Benchmark for (NH4)2ReI6 (P4/mnc)

Volume: calculated: r2SCAN+rVV10 20.81 Å³/atom | experiment: 20.53 Å³/atom (diffraction)